Calculated properties

CsCl-type HfRu by DFT-PBE => atomic volume 17.2 Å³/atom [lab value: volume 16.77 Å³/atom (diffraction)]
CuAu-type copper indium diselenide, biaxial ε_∥ = +2%, (001) plane by DFT-PBEsol => E_strain 3.473 meV per atom, mean in-plane stress (negative in compression) 1.188 GPa
CsRbPdIBr5 in Imm2 by DFT-r2SCAN => calculated minimum vertical band gap 0.541 eV
Fe5Co4Ni in P4/mmm by DFT-PBEsol => magnetization M 2.12 μB/atom [lab value: Fe5Co4Ni (alloy, Im-3m): saturation moment per atom 2.126 μB (300 K, VSM saturation at room temperature)]